Simulation summary

Within r2SCAN, Zr2C in P42/mnm is found to have a resistivity from phonons at 300 K (in the basal plane) of 29.87 μΩ cm, a resistivity from phonons at 300 K (along c) of 23.48 μΩ cm, an electron-phonon coupling constant λ of 0.368 and an electrons' mean free path at 300 K of 5.254 nm.
Within SCAN+rVV10, epsilon-Ag3Sn in #59 (ε_biax = -1% in the (001) plane) is found to have a volume of 18.2 Å³/atom. When unstrained Ag3Sn (Pmmn) is measured, the volume is 18.49 Å³/atom (diffraction).
Within WC, YFe2Ga2C in #123 (remark: doubtful: it includes the strain energy of another functional's geometry) is found to have an energy of formation of -0.41 eV/atom.
Rb3LuCl6 in #148 was studied in HISS, where its elastic constant C13 equals 9.05 GPa, its elastic constant C33 equals 18.40 GPa, its elastic constant C44 equals 5.56 GPa, its Poisson's ratio (Hill average) equals 0.329, its longitudinal speed of sound in a polycrystal equals 2.692 km/s and its transverse speed of sound in a polycrystal equals 1.358 km/s.
Within PBEsol, BaScGaTe4 in P-42m (on the lattice of BaAlGaTe4) is found to have a calculated band gap of 1.45 eV.
YSc2AlN4 in R-3m (at 6 GPa) was studied in HSE06, where its lattice constant a equals 3.151 Å, its lattice constant c equals 30.73 Å, its density equals 4.937 g/cm³, its mean distance to the nearest neighbour equals 2.202 Å, its shortest distance from Al to its first shell of neighbours equals 2.130 Å and its longest distance from Al to its first shell of neighbours equals 2.130 Å.
Within HSE06, BaSrBiTaO6 in #8 is found to have a volume of 15.3 Å³/atom.
Au3In4 in #65 was studied in PBEsol, where its volume equals 22.3 Å³/atom.
Within SG4, Cd4SSe3 in #115 is found to have a calculated band gap of 0.64 eV.
Within r2SCAN, Na2TaBiO6 in #146 (ε_biax = +1.6% in the (0001) plane) is found to have a static permittivity of 80.3.
Within HSE06, AlGa3P2Sb2 in #6 is found to have an energy of mixing from Al2PSb and Ga2PSb in the Pmc21 structure of 3.045 meV/atom.
Pb5SnS5Se in #156 was studied in PBEsol, where its energy of formation equals -0.54 eV/atom.
MgZn4S3Se2 in #160 (ε_[1-100] = +1.2%, uniaxial) was studied in PBEsol, where its lattice constant c equals 47.85 Å, its density equals 4.228 g/cm³, its mean distance to the nearest neighbour equals 2.369 Å, its shortest distance from Mg to its first shell of neighbours equals 2.414 Å, its longest distance from Mg to its first shell of neighbours equals 2.454 Å and its mean transverse strain equals -0.363 %.
Within r2SCAN+rVV10, CuPbSeTe in #26 (fixed SnPbSeTe cell) is found to have a density of states within about 0.4 eV of the Fermi level of 0.728 states/eV per atom and a highest zone-centre vibration of the computed cell of 221.4 cm⁻¹.
Within AM05, Tl4As3Bi in #38 is found to have a volume of 33.1 Å³/atom.
Within LDA, La3GaO in Pm-3m is found to have a lowest optical phonon at the zone centre (negative if imaginary) of 80.03 cm⁻¹.
Within r2SCAN+rVV10, SrCd2PbTeSe3 in #6 is found to have a mean electron mass of 0.30 m_e.
Within r2SCAN, PtAg in #221 is found to have a density of 15.50 g/cm³, a mean distance to the nearest neighbour of 2.763 Å, a lattice constant a of 3.190 Å and a mean distance from the Ag site to its 8 nearest neighbours of 2.763 Å.
NaLiZnS2 in #156 was studied in PBEsol, where its lowest optical phonon at the zone centre (negative if imaginary) equals 106.0 cm⁻¹, its mean electronic relative permittivity equals 4.854 and its long-wavelength refractive index (mean over directions) equals 2.203.
NbS2 (niobium disulphide) in #166 (ε_biax = -1.5% in the (0001) plane) was studied in rVV10, where its volume equals 19.9 Å³/atom.
KRbGa2Te4 in #97 was studied in HSE06, where its energy of formation equals -0.81 eV/atom.
Ca6Ni3Pd2Rh in #71 was studied in r2SCAN, where its energy of formation equals -0.20 eV/atom.
Rb2InScS4 in #164 was studied in r2SCAN, where its density equals 3.836 g/cm³, its mean distance to the nearest neighbour equals 2.805 Å, its lattice constant a equals 3.885 Å, its lattice constant c equals 15.20 Å and its mean distance from the In site to its 6 nearest neighbours equals 2.660 Å.
Within HSE06, CSi3Ge4 in #156 is found to have a density of states within about 0.2 eV of the Fermi level of 0.047 states/eV per atom.
Within rev-vdW-DF2, 3R-WS2 in R3m (+3.6% uniaxial strain along [11-20]) is found to have an energy relative to the unstrained cell of 14.41 meV/atom and a uniaxial stress, positive in tension of 7.064 GPa.
K2YbCl4 in #139 was studied in r2SCAN, where its calculated smallest direct gap equals 0.533 eV.
Ba2SH2 in #139 was studied in N12, where its lowest optical phonon at the zone centre (negative if imaginary) equals 66.81 cm⁻¹.
Within PBEsol, Cu2Al2Se3Te in #5 (remark: doubtful) is found to have a static permittivity of 10.8.
1T-zirconium(IV) sulfide in #164 was studied in r2SCAN+D3(BJ), where its highest zone-centre vibration of the computed cell equals 330.4 cm⁻¹.
Ca2GeSiN4 in #82 was studied in r2SCAN, where its calculated band gap equals 4.28 eV.
Within r2SCAN, Na4GaI2Cl3 in #8 is found to have a mean electron mass of 0.95 m_e.
La2C2N4ClF in #6 was studied in r2SCAN, where its mean distance from F to its 14 nearest neighbours equals 3.161 Å and its mean distance from Cl to its 14 nearest neighbours equals 3.132 Å.